{"compound": "Pu2Ir3Rh3B4", "space_group": "P6/mmm", "system": "2 + 2 superlattice", "method": "PBEsol", "remark": "doubtful: differences from other cells or methods may come from unequal k-meshes, smearings or other settings", "magnetization M [μB/atom]": 0.87}
{"compound": "hexagonal Am1 I6 La1", "space_group": "P-6, No. 174", "system": "1/1 SL", "method": "v2-sregTM", "magnetization M [μB/atom]": 0.75}
{"compound": "Y2FeAu", "space_group": "P4/mmm", "method": "r2SCAN", "remark": "doubtful", "magnetization M [μB/atom]": 0.42}
{"compound": "monoclinic Co4 Ir1", "space_group": "C2/m, No. 12", "method": "mBEEF", "magnetization M [μB/atom]": 1.60}
{"compound": "orthorhombic Co2 Pt1", "space_group": "Pnma, No. 62", "method": "SOGGA", "magnetization M [μB/atom]": 1.29}
{"compound": "tetragonal Bi1 Te1 U1", "space_group": "P4/nmm, No. 129", "method": "TM", "magnetization M [μB/atom]": 0.90, "measured": "saturation moment per atom = 0.7333 μB (single crystal, along c, 2 K, VSM magnetisation against field)"}
{"compound": "tetragonal Co1 Fe4 Ni1 Pt6", "space_group": "P4/mmm, No. 123", "system": "2/2 SL", "method": "r2SCAN", "magnetization M [μB/atom]": 1.49}
{"compound": "CrFeIr6", "space_group": "Pmma", "system": "2 + 2 superlattice", "method": "PBEsol", "remark": "not the ground state", "magnetization M [μB/atom]": 0.47}
{"compound": "tetragonal ordered Mo0.5W0.5FePt2", "space_group": "P4/mmm, No. 123", "system": "2/2 SL", "method": "HISS", "magnetization M [μB/atom]": 0.87}
{"compound": "monoclinic Ba2 Co1 Mg4 Pt1", "space_group": "C2/m, No. 12", "system": "2/2 SL", "method": "HSE06", "magnetization M [μB/atom]": 0.22}
{"compound": "Heusler FeCo2Ge", "space_group": "Fm-3m", "method": "PBEsol+SOC", "magnetization M [μB/atom]": 1.37, "measured": "saturation moment per atom = 1.435 μB (full-Heusler)"}
{"compound": "hexagonal Cr1 Ti10 V1", "space_group": "P-62m, No. 189", "system": "2/2 SL", "method": "r2SCAN", "magnetization M [μB/atom]": 0.25}
{"compound": "CoAgPtNiAl4", "space_group": "Pmmm", "system": "1 + 1 superlattice", "method": "PBEsol+SOC", "magnetization M [μB/atom]": 0.05}
{"compound": "Sc3Ru2Fe", "space_group": "Cmmm", "method": "HSE06", "magnetization M [μB/atom]": 0.35}
{"compound": "tetragonal Co4 Cu1 Rh1 Ti2", "space_group": "P4/mmm, No. 123", "system": "1/1 SL", "method": "LDA", "magnetization M [μB/atom]": 0.00}
{"compound": "tetragonal Cu4 In2 Mn1 Zn1", "space_group": "P4/mmm, No. 123", "method": "EV93", "magnetization M [μB/atom]": 0.45}